First-principles data

Task: estimate the HSEsol result for CaThTe<sub>2</sub> (space group P6<sub>3</sub>/mmc).
Answer: average volume per atom 30 A^3/atom

Task: estimate the DFT-r2SCAN result for cubic SrHfO<sub>3</sub> (space group Pm-3m).
Answer: electronic contribution to the dielectric constant from r2SCAN 4.06

Task: estimate the DFT-HSE06 result for CuI (space group Pmm2).
Answer: computed bandgap energy 1.8 eV
In experiments on CuI (F-43m), the band gap is 3.12 eV.

Task: estimate the DFT-r2SCAN result for UPd2Ge2 (uranium palladium germanide) (space group I4/mmm, No. 139).
Answer: average volume per atom 19 A^3/atom